MgHfCuZn (space group F-43m) | SevenNet-l3i5 (machine-learned potential) (remark: without LO-TO splitting) | top zone-centre optical mode: 252 cm⁻¹
ordered Al0.5Ga1.5SSe2 (space group Cm) | PBEsol (remark: without LO-TO splitting) | top zone-centre optical mode: 471 cm⁻¹
ZrMo2O8 (space group C2/c), -2.4% uniaxial strain along [010] | PBEsol (remark: without LO-TO splitting) | top zone-centre optical mode: 998 cm⁻¹
CsLiSe (space group P4/nmm) | rSCAN (remark: without LO-TO splitting) | top zone-centre optical mode: 347 cm⁻¹
ordered Sn0.8Ge0.2Te (space group I4) | PBEsol (remark: without LO-TO splitting) | top zone-centre optical mode: 121 cm⁻¹
ordered In0.4Al0.6P (space group I-4m2), at 1 GPa | GFN1-xTB (tight binding) (remark: without LO-TO splitting) | top zone-centre optical mode: 393 cm⁻¹
YScZn2Ga2 (space group P-3m1) | PBEsol (remark: without LO-TO splitting) | top zone-centre optical mode: 239 cm⁻¹
SrFeRhP2 (space group I-4m2) | HSE06 (remark: without LO-TO splitting) | top zone-centre optical mode: 412 cm⁻¹
ordered Cs0.5Rb0.5InCl3 (space group Cm) | PET-OMAD-S+D3(BJ) (machine-learned potential) (remark: without LO-TO splitting) | top zone-centre optical mode: 308 cm⁻¹
Zn2HgSe2Te (space group Cm), +2.25% shear strain between [100] and [010] | Stillinger-Weber (force field) (remark: without LO-TO splitting) | top zone-centre optical mode: 321 cm⁻¹
MoGaAs (space group P4/nmm) | PET-OMat-S (machine-learned potential) (remark: without LO-TO splitting) | top zone-centre optical mode: 276 cm⁻¹
B2PAs (space group P-4m2), at 12 GPa | r2SCAN (remark: without LO-TO splitting) | top zone-centre optical mode: 823 cm⁻¹
Sc4Zr (space group I4/m) | HISS (remark: without LO-TO splitting) | top zone-centre optical mode: 228 cm⁻¹
Be2Cd3STe4 (space group Imm2), at 6 GPa | r2SCAN (remark: without LO-TO splitting) | top zone-centre optical mode: 586 cm⁻¹
Sr2NbO4 (space group I4/mmm), at 10 GPa | HISS (remark: without LO-TO splitting) | top zone-centre optical mode: 720 cm⁻¹
Cd3HgSTe3 (space group P3m1), -1.5% uniaxial strain along [11-20] | SOGGA11 (remark: without LO-TO splitting) | top zone-centre optical mode: 256 cm⁻¹
K2Li2TiSe4 (space group C222), +2.25% shear strain between [100] and [001] | r2SCAN+D3(BJ)-ATM (remark: without LO-TO splitting) | top zone-centre optical mode: 464 cm⁻¹
Na2PdC2 (space group P-3m1), -2.4% uniaxial strain along [0001] | PBEsol (remark: without LO-TO splitting) | top zone-centre optical mode: 1920 cm⁻¹ [lab value: unstrained Na2PdC2 (P-3m1): highest zone-centre phonon 1862 cm⁻¹ (powder, Raman)]
HfWSn (space group I4/mmm) | PET-MAD-S 1.6 (machine-learned potential) (remark: without LO-TO splitting) | top zone-centre optical mode: 203 cm⁻¹
ordered In0.5Ga0.5As0.75Sb0.25 (space group P3m1), at 0.5 GPa | r2SCAN (remark: without LO-TO splitting) | top zone-centre optical mode: 253 cm⁻¹
FeRh2In (space group Fm-3m) | PBEsol (remark: without LO-TO splitting) | top zone-centre optical mode: 212 cm⁻¹
TlGa3Al2P6 (space group P3m1) | SevenNet-0 (machine-learned potential) (remark: without LO-TO splitting) | top zone-centre optical mode: 395 cm⁻¹
ordered Ga0.5Al0.5Bi (space group I-42d) | r2SCAN (remark: without LO-TO splitting) | top zone-centre optical mode: 288 cm⁻¹
TiSiO4 (space group F-43m) | PBEsol (remark: without LO-TO splitting) | top zone-centre optical mode: 1073 cm⁻¹